Formula	Space group	Case	Theory	Remark	Result	expt.
α-calcium hydride	-	(010) biaxial strain, ε = -2.4%	DFT-PBE	doubtful: the result may have an error that comes from the set-up or the analysis	effective mass of electrons 0.72 m0	-
wurtzite GaAs	P63mc	-2.25% uniaxial strain along [11-20], other dimensions held	DFT (LDA)	without LO-TO splitting	top zone-centre optical mode 283 cm^-1	GaAs (P63mc): highest zone-centre phonon = 267 cm⁻¹ (nanostructure, Raman scattering at room temperature)
Lu₂Se₃ (lutetium(III) selenide)	R-3c, rhombohedral	-	DFT-r2SCAN	-	mass per unit volume 7.180 g cm⁻³; average nearest-neighbor distance 2.775 Å; length of lattice vector a 7.015 Å; lattice parameter c 19.11 Å; ⟨dNN⟩ (Se site, 4-fold coordination) 2.809 Å	-
SnGeSb4Te8	Cm	+1.2% biaxial strain in the (001) plane	DFT-PBEsol	-	strain energy per atom 2.323 meV/atom; average in-plane stress (tensile positive) 0.944 GPa	-
Hg3ZnTe4	Cmmm	-	DFT-PBEsol	-	theoretical VBM–CBM gap 0.00 eV	-
LiCa₂LaTi₄O₁₂	I4/mmm, tetragonal	8 GPa	RPBE	-	theoretical minimum direct band gap 2.166 eV	-
FePt	Pm-3m	-	DFT-r2SCAN	not the ground state; without LO-TO splitting	top zone-centre optical mode 167 cm^-1	-
Co₃Cu₃In₂Bi₂	Pmm2, orthorhombic	-	DFT-PBEsol	-	total magnetic moment per atom 0.25 μB/atom	-
KLi2BN2	I4/mmm	-	DFT (LDA)	-	directional harmonic mean hole mass ⟨1/mh*⟩⁻¹ 1.208 m0; G_Hill 31.91 GPa; aggregate Young's modulus Y (VRH) 82.58 GPa; elastic modulus C11 112.4 GPa; elastic modulus C12 51.68 GPa	-
NbW2Si6	C222	-	DFT-PBEsol	-	heat of formation -0.48 eV per atom	-
InAlO₃	R32, rhombohedral	-	SevenNet-0 (machine-learned potential)	-	B0 180 GPa	-
MgZn3O4	Pmm2	-1.6% uniaxial strain along [100]	PBE+U	-	atomic volume 11.4 Å³ per atom	-
Hf2ZrNbO8	Amm2	-	MACE-MPA-0 (machine-learned potential)	without LO-TO splitting	top zone-centre optical mode 660 cm^-1	-
CsPt₂Te₃	R-3m, rhombohedral	-	DFT-PBEsol	-	atomic volume 32.4 Å³ per atom	-
tetragonal BTO	P4mm, tetragonal	uniaxially strained by +2% along [100]	DFT-r2SCAN	-	strain energy per atom 3.418 meV/atom; uniaxial stress σ (positive in tension) 4.183 GPa	-
EuMnCoAs₂	I-4m2, tetragonal	uniaxially strained by +2.4% along [110]	SevenNet-0 (machine-learned potential)	-	strain energy per atom 2.124 meV/atom; uniaxial stress σ (positive in tension) 1.595 GPa	-